Formula; Space group; System; measured; Functional; Computed smallest direct gap [eV]
Ca3OSi; Imma; under uniaxial strain of +2% in the [100] direction, other dimensions fixed; unstrained Ca3OSi (Imma): band gap 0.87 eV (powder, diffuse reflectance); GW (G0W0@r²SCAN); 0.920